Calculated properties

According to HISS, HfGeSi2O8 in Cmm2 has a calculated smallest direct gap of 5.761 eV and a hole mass (harmonic mean over directions) of 1.637 m_e.
Measurements on bulk Cu2SiS3 (Cc) find a band gap of 2.56 eV (powder). At the HISS level, Cu$_{2}$SiS$_{3}$(110) surface in #36 (16.3-Å-thick slab) shows a calculated band gap of 2.96 eV.
At the GGA-PBEsol level, Pt$_{7}$Cu$_{5}$(010) surface in #12 (8.1-Å-thick slab) shows a surface energy of 2.31 J/m2.
At the rSCAN level, Ga$_{2}$SSe$_{2}$ in #8 (remark: doubtful: it includes the strain energy of another functional's geometry) shows a formation energy of -0.73 eV/atom.